Simulation summary

We ran r²SCAN on intermetallic Fe5Ir (space group Cmmm, orthorhombic) and found that its density is 10.55 g/cc, its decomposition energy ΔEd (compound minus competing phases) is 2 meV atom⁻¹, its cohesive energy of the solid is 5.19 eV per atom and its DOS(EF) is 0.47 per eV per atom.

When the (0001) face of scandium titanium oxide Sc3TiO6 (space group R-3, rhombohedral) is calculated with r²SCAN, the valence band maximum below the vacuum level is 2.94 eV.

We ran AFQMC on cohesion (against r²SCAN) on Li3Ca2SbO6 (space group C2/m) and found that its AFQMC correction to E_coh is -0.03 eV per atom.

When K5Te3 (space group I4/m) is calculated with r²SCAN, the K0 is 17 GPa.

When SrLu2Te4 (space group Pnma) is calculated with r²SCAN, the volume per atom is 33.3 Å3/atom.

When TiS (space group P63/mmc) is calculated with DFT-LDA, the shear modulus of elasticity is 106 GPa and the E-modulus is 262 GPa.

We ran r²SCAN on the palladium thallium selenide Pd5TlSe (space group P4/mmm, tetragonal) and found that its enthalpy of formation is -0.26 eV per atom.

When the sodium scandium telluride NaScTe2 (space group R-3m, rhombohedral) is calculated with r²SCAN, the shear modulus of elasticity is 23 GPa and the E-modulus is 56 GPa.

When Sc2TeSe2 (space group Immm, orthorhombic) is calculated with r²SCAN, the density is 4.61 g/cc, the decomposition energy ΔEd (compound minus competing phases) is 28 meV atom⁻¹ and the cohesive energy of the solid is 4.84 eV per atom.

We ran r²SCAN on NiAs-type PtSn (space group P63/mmc) and found that its shear modulus of elasticity is 48 GPa and its E-modulus is 130 GPa.

We ran r²SCAN on cubic NiS2 and found that its enthalpy of formation is -0.43 eV per atom. Experimentally, it has a formation enthalpy of -125 kJ/mol.

When intermetallic ZrCd7 (space group Fm-3m, cubic) is calculated with r²SCAN, the density is 8.42 g/cc, the decomposition energy ΔEd (compound minus competing phases) is 52 meV atom⁻¹, the cohesive energy of the solid is 1.68 eV per atom and the DOS(EF) is 0.50 per eV per atom.